According to rVV10, Mo4S2Te5Se (Pm, no. 6) has a harmonic mean of the directional hole effective masses of 1.793 m_0, a G_Hill of 26.78 GPa, an isotropic Young's modulus in the Voigt–Reuss–Hill (VRH) scheme of 66.62 GPa, an ω_max(Γ) of the simulation cell of 359.5 cm⁻¹, an energy relative to the composition-weighted average of Mo2STe3 and Mo2SSe3 in their Pmn21 forms of -0.245 meV atom⁻¹ and a ν_VRH of 0.244.
According to DFT-PBEsol, Ag3Cu4(010) (Cm, no. 8) (6.9 Å thick film) has a surface energy per unit area of 1.46 J/m².
According to DFT-r2SCAN, La2Sc4Ge3O2(101) (I4/mmm, no. 139) (4.2 Å thick film) has a workfunction of 2.59 eV.
According to DFT-HSE06, Fr2RbBiF6 (Fm-3m, no. 225) has a calculated largest eigenvalue gap in the neighborhood of the Fermi level of 6.027 eV and a calculated occupied-unoccupied gap of 6.027 eV.
At the r2SCAN+SOC level, the (10-10) surface of Ta4Nb5 (P-3m1) (8.0 Å film) shows a workfunction of 3.86 eV.
According to DFT-HSE06, P_As (site 1 of 3) in Sr2AuCu3As4 (P-4m2, no. 115) (1 of 16 replaced) has a density of states within about 0.4 eV of the Fermi energy of 0.282 states/eV per atom.
At the DFT-HSE06 level, Pd9AgSn2 (P4/mmm, no. 123) shows a density of states within about 0.4 eV of the Fermi energy of 0.520 states/eV per atom.
According to rev-vdW-DF2, neutral Ta_i in NaBa2Ta3O9 (P-3m1, no. 164) (30-atom cell, μi = μi(pure element)) (remark: doubtful: it includes the strain energy of another functional's geometry) has a formation energy E_f of 6.56 eV.
According to HISS, Sn substituting for W (6-fold site) in La2W2O9 (P-1) (1 in 4) has a calculated largest eigenvalue gap in the neighborhood of the Fermi level of 3.408 eV, a calculated occupied-unoccupied gap of 3.408 eV, a M_tot per cell of 2 Bohr magnetons and a maximum spin magnetic moment on a single atom of 0.843 Bohr magnetons.
According to DFT-HSE06, Sb_Ta in Ta2Co (I4/mcm, no. 140) (1 of 16 replaced) has a substitutional energy of 0.33 eV.
According to r2SCAN+SOC, Pt_Cu in auricupride (AuCu3) (1 of 24 replaced) (remark: doubtful: it includes the strain energy of another functional's geometry) has a substitutional energy of -0.23 eV.
At the rev-vdW-DF2 level, LiGeSe2 (P-1, no. 2) shows a calculated largest eigenvalue gap in the neighborhood of the Fermi level of 1.118 eV and a calculated occupied-unoccupied gap of 1.118 eV. Measurements on it find a band gap of 2.08 eV (UV-visible-NIR diffuse reflectance).